Computed values

At the r2SCAN+rVV10 level, Tl2SeO3 [P-3m1] shows a density of 7.32 g/cm³, an energy above competing phases of 42 meV/atom and a cohesive energy of 3.55 eV/atom.

According to HSE06, samarium aluminate perovskite (remark: 4f levels left out) has a calculated least direct gap of 6.21 eV.

At the PBE level, cubic Ag2 La1 Sc1 [Fm-3m] shows a volume of 24.5 Å³ per atom.

At the r2SCAN level, tetragonal Au1 Cs1 H2 [P4/mmm] shows a magnetic moment of 0.00 μB per atom.

According to r2SCAN, LiSiBO4 [I-4] has a calculated least direct gap of 7.88 eV.

At the r2SCAN level, the (101) surface of Pd8P [P4/nmm] shows a work function of 4.72 eV.

At the r2SCAN+rVV10 level, Tl3IBr2 [P4/mmm] shows a magnetic moment of 0.00 μB per atom.

According to a hybrid's calculation of manganese's light (HSE06 ΔSCF on r2SCAN+U's structure, scaled to measurement), perovskite potassium zinc fluoride has an energy of Mn²⁺'s emission of 2.14 eV.

At the TASK level, rhombohedral Al2 O7 Rh2 Zn1 [R3m] shows a calculated excess of the least direct gap over the band gap in TASK of 0.23 eV.

According to r2SCAN, orthorhombic C1 Gd1 Ge1 Ru2 [Cmcm] has a volume of 15.7 Å³ per atom.

According to r2SCAN, orthorhombic La1 Li1 O6 Ti2 [Cmcm] has a mean surface energy of the equilibrium shape of 1.00 J/m², a share of the equilibrium shape on its main form of face of 28 %, a flatness of the equilibrium shape of 1.18, an elongation of the equilibrium shape of 1.12, a sphericity of the equilibrium shape of 0.91 and a formation energy of a 5 nm particle of -3.240 eV per atom.

According to r2SCAN, Lu2OsIr [Fm-3m] has a density of 16.54 g/cm³, an energy above competing phases of 109 meV/atom, a cohesive energy of 6.61 eV/atom and a states at Fermi level of 0.43 per eV per atom.

At the r2SCAN level, the oxygen self-interstitial (O(i)) in ilmenite sodium niobate shows a binding energy of one added O atom of -0.82 eV, a volume that one added O atom takes up of 6.6 Å³ and a change of the cell's net moment with one O atom added of 0.00 μB.

At the PBEsol level, cation-initiated ZnTe on GaInSb2 under +0.25% strain shows a size of the barrier's strain of 4.37 %.

According to r2SCAN, cubic Ag4 Ca7 Si4 [P-43m] has a density of 3.76 g/cm³, an energy above competing phases of 136 meV/atom, a cohesive energy of 3.32 eV/atom and a states at Fermi level of 0.38 per eV per atom.

At the RPBE level, the (11-21) surface of ScRuSi [P-62m] shows a barrier to splitting gaseous N2 in RPBE of 0.55 eV, a barrier to splitting adsorbed N2 in RPBE of 0.92 eV, a transition-state energy for splitting N2 in RPBE of 0.55 eV, an adsorption energy of whole N2 in RPBE of -0.37 eV and an energy of N2's fragments side by side in RPBE of -1.14 eV.